PBEsol gives SrZn2PAs (space group P4mm) a volume of 23 Å³ per atom. PBE predicts that CuNdO2 (space group I4_1/amd, tetragonal) (constrained to the NaNdO2 lattice) has a calculated band gap of 0.0 eV. Measurements on unstrained CuNdO2 (R-3m) find an optical gap of 3.14 eV (powder). LDA gives Fe2AsBr (space group P-6m2, hexagonal) (AFM stacking of FM (10-10) layers) a density of states within about 0.4 eV of the Fermi level of 0.665 states/eV per atom and a largest spin moment on one atom of 2.716 μB. optB88-vdW predicts that TaMoS4 (space group P-6m2, hexagonal) ((0001) in-plane biaxial strain of -3.6%) has a density of states within about 0.2 eV of the Fermi level of 0.390 states/eV per atom.